Calculated properties

We ran HSE06 with spin-orbit coupling on rhombohedral AgTaO3 [R3c] (geometry: r2SCAN) and found that its computed minimum vertical gap between the valence and conduction bands is 3.42 eV.
When vacancy-ordered double perovskite Cs2SnBr6 [Fm-3m] is calculated with HSEsol, the computed minimum vertical gap between the valence and conduction bands is 2.52 eV.
When marcasite-type OsSb2 is calculated with r2SCANh, the computed minimum vertical gap between the valence and conduction bands is 1.48 eV.
We ran r2SCAN0 on kamiokite (Fe2Mo3O8) and found that its computed minimum vertical gap between the valence and conduction bands is 2.98 eV. In the lab, it shows a band gap of 1.0 eV (polar hexagonal A2Mo3O8 (kamiokite type), single crystal, optical transmittance).
When galena (PbS) (r2SCAN+rVV10 optimized structure) is calculated with QSGW, the computed minimum vertical gap between the valence and conduction bands is 1.07 eV. Experiment gives it a smallest direct gap of 0.41 eV (rocksalt, 300 K, direct).
We ran PBE0 on HoMnO3 [P63cm] (remark: 4f levels left out) and found that its computed minimum vertical gap between the valence and conduction bands is 3.42 eV. Experiment gives it an optical gap of 1.35 eV (powder, absorption edge).
We ran HSE06+D3 on CsYTe3O8 [R-3] and found that its computed minimum vertical gap between the valence and conduction bands is 4.73 eV.
We ran PBE0 on Rb2ZrF6 [P-3m1] and found that its computed minimum vertical gap between the valence and conduction bands is 10.00 eV.